## cobalt boride Co2B (#140), at a pressure of 8 GPa
HSE06 hybrid DFT results
volume: 8 Å3/atom
experiment: Co2B (I4/mcm) at ambient pressure: volume 8.85 Å³/atom (diffraction)

## intermetallic Y2IrNi3 (#166)
vdW-DF-C09 results
volume: 15 Å3/atom

## InAl3P2As2 (Cmm2)
DFT (PBEsol) results
volume: 23 Å3/atom

## ScNbC2 (R-3m)
r2SCAN meta-GGA results
volume: 12 Å3/atom

## Ge3Si5 (#160), +0.8% [0001] uniaxial strain
GFN1-xTB (tight binding) results
volume: 23 Å3/atom

## intermetallic TiW4 (#87)
EAM (force field) results
volume: 16 Å3/atom

## intermetallic YPt2Al3 (#191)
BLYP results
volume: 19 Å3/atom

## strontium tin fluoride SrSnF6 (#166)
r2SCAN+rVV10 results
volume: 13 Å3/atom

## BeHg3SeTe3 (#25)
DFT (PBEsol) results
volume: 30 Å3/atom

## Al2B3N5 (#44), biaxial ε∥ = -2%, (001) plane
PET-OMAD-S+D3(BJ) (machine-learned potential) results
volume: 7 Å3/atom

## nickel indium antimonide Ni6InSb (#187)
DFT (PBEsol) results
volume: 12 Å3/atom

## zirconium nitride Zr3N4 (#166), biaxial ε∥ = -0.8%, (0001) plane
DFT (PBEsol) results
volume: 12 Å3/atom
experiment: unstrained Zr3N4 (I-43d): volume 10.94 Å³/atom (diffraction)

## MgAs2O6 (#162)
r2SCAN meta-GGA results
volume: 10 Å3/atom

## Mg3Zr2 (R-3m)
DFT (PBEsol) results
volume: 23 Å3/atom

## KAg2SbSe4 (I-42m), -0.5% biaxial strain in the (100) plane
DFT (PBEsol) results
volume: 28 Å3/atom

## intermetallic Rh2In3 (#164)
DFT (PBEsol) results
volume: 19 Å3/atom